| crystal | symmetry | system | functional | remark | result | expt. |
|---|---|---|---|---|---|---|
| V2O5 | P4/n | - | r2SCAN | - | calculated bandgap energy 1.51 eV | V2O5 (Pmmn): optical gap 2.31 eV (powder, diffuse reflectance) |
| La₂SbS₅ | Pbam | (100) face | r2SCAN | - | surface energy σ 0.44 J/m² | - |
| CrRh₃ | P6̄m2 | (0001) face | r2SCAN | - | surface energy σ 1.85 J/m² | - |
| Pt7CdSi2 | I4/mmm | - | r2SCAN | - | G 65 GPa; Young's modulus E 178 GPa | - |
| Ag₂CdSnSeS₃ | Pc | (101) face | r2SCAN+rVV10 | - | surface energy σ 0.47 J/m² | - |
| LiNi₉O₁₀ | P1̄ | - | r2SCAN | - | magnetic moment per atom 0.05 μB/atom | - |
| Ni₅Al₆ | P3̄m1 | spin-orbit: if heavy | linear response in r2SCAN | - | electron-phonon interaction constant λ 0.28 | - |
| CuSbS₃ | P2₁/c | - | HSE06+D3 | - | calculated bandgap energy 1.52 eV | - |
| In₆TeO₁₂ | R3̄ | - | AMSET without the carriers' screening of phonons (r2SCAN's bands fitted to HSE06's, with spin-orbit coupling) | - | POP share of the total electron scattering rate at 900 K (pure crystal) 99 %; AMSET n-type PF_best/PF_worst at 900 K and the optimal doping for the best axis 1.1; maximum n-type power factor along the best axis at 900 K (AMSET) 2.6 μW/(cm K²); σ (AMSET, ne = 10¹⁹ cm⁻³, T = 900 K) 31 S/cm; electron mobility at n = 10¹⁹ cm⁻³ and 900 K (AMSET) 19 cm2/V·s | - |
| SrGe₂O₅ | Cmce | temperature: 300 | Boltzmann equation in the hybrid HSE06 | - | orientationally averaged κph at T = 300 K from the BTE with HSE06 force constants 2.23 W/m-K; phonon thermal conductivity κph in the direction where it is lowest, from the Boltzmann equation with HSE06 at 300 K 1.26 W/m-K; ratio of largest to smallest principal lattice thermal conductivity at 300 K from the phonon Boltzmann equation at the HSE06 level 2.79; mean relative phonon linewidth at 300 K (BTE, HSE06) 3.99 %; κC/(κP + κC) at 300 K (phonon BTE, HSE06) 22.44 % | - |
| Ca3CdTe4 | P-43m | - | r2SCAN+rVV10 | - | frequency of the lowest Γ-point optical mode 35 cm-1; highest zone-centre phonon wavenumber with the longitudinal-optical (LO) correction 224 cm-1; average frequency of the IR-active modes 124 cm-1 | - |
| MgNiGe₂O₆ | C2/c | - | harmonic phonons in HSE06 (as a correction to r2SCAN's, with PBEsol+U's Born charges) | - | average vibrational frequency calculated with the HSE06 hybrid functional 410 cm-1; zero-point vibrational energy calculated with HSE06 76.2 meV/atom; minimum phonon frequency over cell-doubling q-points from HSE06 (negative values denote imaginary frequencies) 79 cm-1; highest HSE06 phonon frequency 905 cm-1; rms vibrational amplitude of oxygen along a single axis at 0 K with the HSE06 hybrid functional 0.0532 Å; HSE06 mean force constant of O 276 N/m | - |
| ordered inverse spinel manganese orthotitanate | - | temperature: 300, mass of: Ti, mass: 200.0 | Boltzmann equation in r2SCAN+U, with Ti's mass set to 200 | without scattering by spins | κ_lat,b(300 K) from r²SCAN+U BTE calculations with the mass of one atomic species changed 5.46 W/m-K; c-axis lattice thermal conductivity at 300 K from the Boltzmann transport equation in r2SCAN+U with the atomic mass of one element modified 5.98 W/m-K | - |
| BaAg₂Te₂ | Pnma | - | r2SCAN | - | crystallographic density Dx 6.65 g/cm3; formation energy ΔEcp relative to the most competing phases -20 meV/atom; cohesion energy 3.39 eV/atom | - |
| NdZn₃P₃ | P6₃/mmc | - | HSE06 | - | cell volume per atom 20.3 Å^3/atom | - |
| CsTeF5 | Pnma | - | r2SCAN+rVV10 | - | cell volume per atom 18.9 Å^3/atom | - |